DFT results

GeI6Pb2 [R-3m] was studied in rVV10 (remark: without LO-TO splitting), where its maximum zone-center phonon frequency (no LO-TO splitting) equals 155 cm^-1.
Within r2SCAN, HgSeTe4Zn4 [Cm] (at 1.5 GPa) is found to have a V/N of 27.7 Å3/atom.
W2S3Se [Cm] (-1.2% biaxial strain in the (100) plane) was studied in r²SCAN+D3(BJ), where its V/N equals 18.3 Å3/atom.
BeZnSe2 (beryllium zinc selenide) [Cm] (under uniaxial strain of +1.6% in the [010] direction) was studied in r²SCAN0, where its calculated Eg^dir equals 4.515 eV.
Within HSE06, Cs2InCl5 (cesium indium chloride) [P4/mmm] is found to have a heat of formation of -1.75 eV per atom.
Within revTPSS, AuIn2 [I4/mcm] is found to have a density of electronic states g(E) within roughly 0.2 eV on either side of the Fermi level of 0.385 states/eV per atom.
Within r2SCAN, Pt4Cu3Al intermetallic [I4/mmm] (ε_biax = +1% in the (001) plane) is found to have a unit-cell edge length a of 4.023 Å, a unit-cell parameter c of 13.49 Å, a ρ of 15.18 g cm⁻³, a mean NN distance of 2.614 Å, a minimum first-shell distance around Cu of 2.609 Å and a longest Cu–X distance (X = first-shell neighbor) of 2.845 Å.
Within MACE-MPA-0 (machine-learned potential), Sc6AlSn [P4/mmm] (+1.5% shear strain between [001] and [100]) is found to have an E_strained − E_unstrained of 0.810 meV per atom and a shear stress τ of 0.767 GPa.
Sr2Pt3AuSn4 intermetallic [P-4m2] was studied in LDA (remark: doubtful), where its density of electronic states g(E) within roughly 0.2 eV on either side of the Fermi level equals 0.424 states/eV per atom.
Within HSE06, Dy2RePt3Si4 (dysprosium rhenium platinum silicide) [P-4m2] is found to have a V/N of 17.0 Å3/atom.
TaPd3 intermetallic [Pmmn] was studied in LDA, where its heat of formation equals -0.52 eV per atom. Experiment gives TaPd3 (I4/mmm) a formation enthalpy of -144.4 kJ/mol (direct synthesis calorimetry at 1473 K).
Within PET-OMAD-S+D3(BJ) (machine-learned potential), As2S2Se [Pnnm] (remark: doubtful) is found to have a V/N of 20.1 Å3/atom.